{"compound": "(100) tantalum monophosphide surface", "space_group": "I4_1md", "system": "thickness t = 5.0 Å", "experiment": "bulk TaP (I41md): band gap = 0 eV (metallic, no gap)", "method": "r²SCAN+SOC", "calculated band-gap energy [eV]": 0.00}
{"compound": "ordered Cd0.25Zn0.75O", "space_group": "P-43m", "experiment": "Cd0.25Zn0.75O (alloy, P63mc): band gap = 2.46 eV (film, near-band-edge luminescence)", "method": "revM06", "calculated largest energy gap near the Fermi level [eV]": 3.719, "calculated highest occupied to lowest unoccupied eigenvalue gap [eV]": 3.719}
{"compound": "IrPtSn4", "space_group": "P4/mmm", "system": "(101) surface, 3.7 Å film", "method": "SCAN+rVV10", "remark": "doubtful: it includes the strain energy of another functional's geometry", "surface formation energy [J/m²]": 0.94}
{"compound": "Co-Pd-Pt compound CoPd4Pt4", "space_group": "Cm", "method": "PBEsol", "ρ [g/cm^3]": 16.25, "mean NN distance [Å]": 2.682, "lattice constant a [Å]": 11.59, "b-axis length [Å]": 3.850, "c lattice constant [Å]": 8.194, "β angle of the conventional unit cell [deg]": 135.0}
{"compound": "rubidium magnesium antimonide RbMgSb", "space_group": "P4/nmm", "method": "r2SCAN", "directionally averaged hole effective mass (harmonic mean) [m_e]": 0.533}
{"compound": "Co-Al compound Co5Al6", "space_group": "C2/m", "system": "tin replacing aluminum (12-fold site), substituted fraction x = 1/18", "method": "SevenNet-0 (machine-learned potential)", "energy of substitution [eV]": 0.93}
{"compound": "Cd2HgSeTe2", "space_group": "Cmc21", "system": "Cl substituting for Se, 1 in 6", "method": "AM05", "remark": "doubtful: it includes the strain energy of another functional's geometry", "energy of substitution [eV]": 0.31}
{"compound": "SrPt2GaAl", "space_group": "I-4m2", "system": "(100) surface, 4.2 Å film", "method": "r²SCAN+SOC", "vacuum work function [eV]": 3.42}
{"compound": "Mg2Y4MnCrB2", "space_group": "I4/mmm", "method": "PBEsol", "formation energy from the elements [eV atom⁻¹]": 0.01}
{"compound": "Co-Cu-Ni-Al compound CoCu4NiAl6", "space_group": "P2/m", "method": "MACE-MPA-0 (machine-learned potential)", "average volume per atom [Å3/atom]": 12.6}
{"compound": "strontium yttrium silver selenide SrYAgSe3", "space_group": "P2_1/m", "method": "SevenNet-l3i5 (machine-learned potential)", "remark": "without LO-TO splitting", "highest phonon wavenumber at q = 0 (without LO–TO splitting) [cm-1]": 189}
{"compound": "silver gold sulfide AgAuS2", "space_group": "P-1", "system": "zinc replacing silver, substituted fraction x = 1/9", "method": "PBEsol+D3", "remark": "doubtful: it includes the strain energy of another functional's geometry", "energy of substitution [eV]": -1.25}
{"compound": "Ba3Al2Sn2", "system": "(100) film, about 11 Å thick, with Ga for the outermost Al", "method": "rev-vdW-DF2", "electronic DOS in a window of about ±0.2 eV centered on the Fermi energy [states/eV per atom]": 0.919}
{"compound": "(110) iron monosilicide surface", "space_group": "Pm-3m", "system": "thickness t = 9.7 Å", "method": "r2SCAN", "surface formation energy [J/m²]": 1.92}
{"compound": "RbMgCl3", "space_group": "Pm-3m", "system": "Sb substituting for Mg, 1 in 7", "method": "r²SCAN+rVV10", "calculated largest energy gap near the Fermi level [eV]": 3.400, "calculated highest occupied to lowest unoccupied eigenvalue gap [eV]": 0.000}
{"compound": "Rh-Pt compound Rh2Pt", "space_group": "I4/mmm", "system": "neutral platinum on the rhodium site, 27-atom simulation cell, Pt-rich chemical potentials", "method": "r2SCAN", "E_form [eV]": -0.03}
{"compound": "B4PAsSb2", "space_group": "Pmm2", "system": "neutral phosphorus on the antimony site (site 1 of 2), 64-atom supercell", "method": "r2SCAN", "calculated largest energy gap near the Fermi level [eV]": 0.457, "calculated highest occupied to lowest unoccupied eigenvalue gap [eV]": 0.457}
{"compound": "Sc2GeO2", "space_group": "I4/mmm", "method": "MGGAC", "spectral reflectance at 589 nm [%]": 3.786, "index of refraction n for 589 nm light": 1.205, "extinction coefficient at 589 nm": 0.384, "index of refraction n for 193 nm light": 1.306, "extinction coefficient at 193 nm": 1.220}
{"compound": "ordered SnS1.5Se0.25Te0.25", "space_group": "Cm", "system": "antimony replacing tin (next to 5 S and 1 Te), substituted fraction x = 1/8", "method": "r2SCAN", "energy of substitution [eV]": 0.95}
{"compound": "Sr-Ca-Rh-Ag compound Sr2Ca6RhAg", "space_group": "Fm-3m", "system": "lanthanum replacing strontium, substituted fraction x = 1/8", "method": "PBEsol", "electronic DOS in a window of about ±0.4 eV centered on the Fermi energy [states/eV per atom]": 0.838}
{"compound": "platinum zinc germanide Pt2ZnGe2", "system": "slab cut parallel to the (11-20) plane, slab thickness of about 9 Å, surface indexed in the ordered cell", "method": "PBEsol", "electronic DOS in a window of about ±0.2 eV centered on the Fermi energy [states/eV per atom]": 0.301}
{"compound": "Zr4VC2N3", "space_group": "Imm2", "system": "neutral missing zirconium atom (site 3 of 4), 30-atom supercell, referenced to the pure elements", "method": "PBEsol", "E_form [eV]": 4.62}
{"compound": "La-In compound La3In2", "space_group": "Immm", "system": "(010) facet, thickness t = 11.1 Å", "method": "HSE06", "remark": "doubtful: it includes the strain energy of another functional's geometry", "surface formation energy [J/m²]": 0.99}
{"compound": "Mo-Cr-Ir compound Mo2CrIr5", "space_group": "Amm2", "system": "neutral missing iridium atom (site 3 of 3), 32-atom supercell", "method": "r2SCAN", "mean radial displacement of the defect's first coordination shell (positive outward) [Å]": -0.024, "maximum host-atom displacement [Å]": 0.068}
{"compound": "Ge", "space_group": "P43212", "method": "HSE06", "calculated largest energy gap near the Fermi level [eV]": 0.952, "calculated highest occupied to lowest unoccupied eigenvalue gap [eV]": 0.952}
{"compound": "Co-Ni-Cu compound Co6Ni3Cu", "space_group": "Amm2", "method": "BEEF-vdW", "electronic DOS in a window of about ±0.4 eV centered on the Fermi energy [states/eV per atom]": 1.054, "spin polarisation near the Fermi level [%]": -71.27, "largest atomic spin magnetic moment [μ_B]": 1.694}
{"compound": "K2Cu2SiC3", "space_group": "I4mm", "method": "PET-OMAD-S (machine-learned potential)", "formation energy from the elements [eV atom⁻¹]": 0.58}
{"compound": "Ca-Cu compound Ca4Cu", "space_group": "P-1", "system": "silver replacing copper, substituted fraction x = 1/6", "method": "rev-vdW-DF2", "electronic DOS in a window of about ±0.4 eV centered on the Fermi energy [states/eV per atom]": 0.947}
{"compound": "Pb3CdSSe3", "space_group": "Cm", "system": "(010) surface, 6.3 Å film", "method": "PBEsol", "electron affinity (EA) [eV]": 4.23}
{"compound": "sodium cadmium arsenide Na4CdAs2", "space_group": "R-3m", "method": "PBEsol", "formation energy from the elements [eV atom⁻¹]": -0.35}
{"compound": "Sr2ZrSnO6", "space_group": "P21/c", "system": "(010) surface, 11.5 Å film", "method": "HSE06", "mean NN distance [Å]": 2.110, "film thickness t from the outermost nuclear positions [Å]": 10.62, "smallest interatomic separation [Å]": 1.914}
{"compound": "zirconium chromium boride ZrCrB", "space_group": "P4/nmm", "method": "SCAN+rVV10", "average volume per atom [Å3/atom]": 12.7}